Calculated properties

- HfSnS4, sheet: PBE electron affinity 6.2 eV
- H2SnWO6 in R-3: PET-OMAD-S (machine-learned potential) lowest zone-center optical phonon frequency (negative if imaginary) -1367 cm^-1
- Al4 Co1 Ta1 in R3̄m: PBE density of states within about 0.2 eV of the Fermi energy 0.655 states/eV per atom
- Ag4FCl3 in P4/mmm, -0.5% biaxial strain in the (110) plane: GFN1-xTB (tight binding) hole eff. mass (directional harmonic avg.) 1.049 m₀, E(ε) − E(0) 0.359 meV/atom, direction-averaged in-plane stress σ_ip (positive for tension) -0.590 GPa
- Al1 Ga1 In1 Sb3 in Cm, ordered, space group Cm, 57% unlike pairs: PBE+D3(BJ) (remark: doubtful: it includes the strain energy of another functional's geometry) heat of formation -0.1 eV per atom
- C2 Ge1 Si3 in Imm2: MACE-MPA-0 (machine-learned potential) V/N 13 Å³/atom
- Co3GeSi2 in Cmmm: PBEsol density of states within about 0.2 eV of the Fermi energy 0.837 states/eV per atom, spin polarization around the Fermi energy -48.67 %, maximum local spin moment 0.530 μ_B
- Mo4N3 in I4/mmm: PBEsol density of states within about 0.2 eV of the Fermi energy 0.885 states/eV per atom
- As2 Ni1 O8 V2 in P2₁/c: PBE+U net spin moment 0.0 μB per atom
- Mo1 Nb3 Ru5 Ti1 in Pm: MACE-MPA-0 (machine-learned potential) V/N 16 Å³/atom
- Se4 Te4 Ti1 Zr3 in P3m1: rVV10 density of states within about 0.4 eV of the Fermi energy 0.325 states/eV per atom
- Fe2 Ni1 Pt1 in Pmmm: EAM (force field) G_H 42.67 GPa, polycrystalline Young's modulus (Hill) 118.0 GPa, Poisson's ratio (Hill) 0.382, speed of sound (longitudinal, polycrystalline) 4.177 km/s, isotropic aggregate V_S 1.824 km/s, Debye temperature Θ_D from the average sound velocity 269.1 K
- ZrTi3Si3Ge in Pm: LDA density of states within about 0.2 eV of the Fermi energy 0.387 states/eV per atom
- PbCl2-type CaF₂, -2% axial strain in the [010] direction: r2SCAN effective mass of electrons 1.30 m₀
- Pt1 Te1 in Fm3̄m: PBEsol V/N 21 Å³/atom; vs lab value: Pt1 Te1 (P63/mmc): volume = 19.93 Å³/atom (diffraction)
- 1T-TaS₂ in P3̄m1, +1% axial strain in the [11̄00] direction: LDA V/N 18 Å³/atom; vs lab value: unstrained TaS2 (Fmm2): volume = 35.06 Å³/atom (diffraction)
- Ge1 O2 Zn1 in P3m1: PBEsol (remark: doubtful) c lattice constant 19.05 Å, avg. NN distance at the Ge site (4 neighbors) 2.284 Å
- Mo1 N2 Ti1 in P3̄m1, +1% (0001) biaxial strain: PET-OMat-S (machine-learned potential) E(ε) − E(0) 2.836 meV/atom, direction-averaged in-plane stress σ_ip (positive for tension) 4.488 GPa
- Ge4 Sn1 Te5 in R3m: PBEsol heat of formation -0.1 eV per atom
- Mg1 Sc2 in P6₃/mmc: LDA (remark: doubtful: it includes the strain energy of another functional's geometry) heat of formation 0.1 eV per atom
- C1 N2 Ta1 V2 in P3m1: MACE-MPA-0 (machine-learned potential) (remark: without LO-TO splitting) maximum zone-center phonon frequency (no LO-TO splitting) 485 cm^-1
- C1 Ge1 Si4 in Imm2: LDA V/N 17 Å³/atom
- C1 Ge1 Mo1 Sn1 in R3m, constrained to the GeVCSn lattice: rev-vdW-DF2 calculated band gap 0.0 eV
- Co1 O4 Pt2 Zn1 in P2/m, (100) plane strained biaxially by -3%, remaining dimensions unchanged: PBEsol density of states within about 0.2 eV of the Fermi energy 0.558 states/eV per atom, E(ε) − E(0) 39.66 meV/atom, direction-averaged in-plane stress σ_ip (positive for tension) -21.41 GPa